DFT results

Crystal  Symmetry  Case  experimental value  Theory  Result
Mg2TiGeO6  R3, no. 146  (0001)-plane biaxial strain: -2%  -  LDA  a 4.874 Å; unit-cell parameter c 13.81 Å; ρ_calc 4.649 g/cm³; average nearest-neighbor distance 1.871 Å; minimum first-shell distance around Mg 1.988 Å; distance from Mg to its farthest first-shell neighbor 2.127 Å
Li2PdO2  Immm, no. 71  -  a = 2.975, b = 3.74, c = 9.354 Å (diffraction, on the paper's own axes), density = 4.85 g/cm³ (Li2CuO2 type, single crystal, X-ray density, single-crystal X-ray diffraction)  PBE  a 3.025 Å; length of lattice vector b 3.796 Å; unit-cell parameter c 9.255 Å; ρ_calc 4.760 g/cm³; average nearest-neighbor distance 1.971 Å